First-principles data

We ran MEAM (force field) on Co3 Fe2 Ni3 [P$\bar{4}$m2, No. 115] (remark: without LO-TO splitting) and found that its top zone-centre optical mode is 301 1/cm. When CsCl-type LuIr is calculated with DFT (PBEsol) (remark: without LO-TO splitting), the top zone-centre optical mode is 133 1/cm. We ran DFT (PBEsol) on TiGe3O8 [Cmmm] (remark: without LO-TO splitting) and found that its top zone-centre optical mode is 810 1/cm. We ran DFT (PBE) on Lu1 O3 Y1 [P3m1, No. 156] (remark: without LO-TO splitting) and found that its top zone-centre optical mode is 503 1/cm. We ran MACE-MPA-0 (machine-learned potential) on sodium acid fluoride [R$\bar{3}$m, No. 166] ([0001] axis strained uniaxially by -3.6%) (remark: without LO-TO splitting) and found that its top zone-centre optical mode is 1635 1/cm. When unstrained NaHF2 (R-3m) is measured, the highest zone-centre phonon is 1500 cm⁻¹ (A2u, HF2 asymmetric stretch, broad band, vibrational and neutron spectroscopy). We ran GFN1-xTB (tight binding) on anatase TiO2 [I41/amd] (+3% biaxial strain in the (001) plane, other dimensions held) (remark: without LO-TO splitting) and found that its top zone-centre optical mode is 465 1/cm. In the lab, unstrained TiO2 (anatase, I41/amd) shows a highest zone-centre phonon of 639 cm⁻¹ (powder, Raman). When rock-salt gallium monoarsenide [Fm$\bar{3}$m, No. 225] is calculated with PBEsol+D3 (remark: without LO-TO splitting), the top zone-centre optical mode is 140 1/cm. Measurements on GaAs (F-43m) find a highest zone-centre phonon of 267.5 cm⁻¹ (zone-centre TO phonon). We ran DFT (r2SCAN) on L10 TiGa [P4/mmm, No. 123] (+2.4% (001) biaxial strain, out-of-plane dimension fixed) (remark: without LO-TO splitting) and found that its top zone-centre optical mode is 254 1/cm. We ran DFT (PBE) on B1 silver monobromide (remark: without LO-TO splitting) and found that its top zone-centre optical mode is 68 1/cm. In experiments on it, the highest zone-centre phonon is 85 cm⁻¹ (25 K, far-infrared reflection). When cubic barium metastannate (+2.4% biaxial strain parallel to (110)) is calculated with rigid-ion Morse (force field) (remark: without LO-TO splitting), the top zone-centre optical mode is 657 1/cm. When BaSnO3 (cubic perovskite, Pm-3m) is measured, the highest zone-centre phonon is 723 cm⁻¹ (single crystal, LO3 mode, flux-grown, far-IR spectroscopy). When Ge1 O6 Si1 Sn1 [P2, No. 3] is calculated with rigid-ion Morse (force field) (remark: without LO-TO splitting), the top zone-centre optical mode is 1050 1/cm. We ran DFT (r2SCAN) on 2H-metallic silver (-3.6% biaxial strain parallel to (0001)) (remark: without LO-TO splitting) and found that its top zone-centre optical mode is 161 1/cm.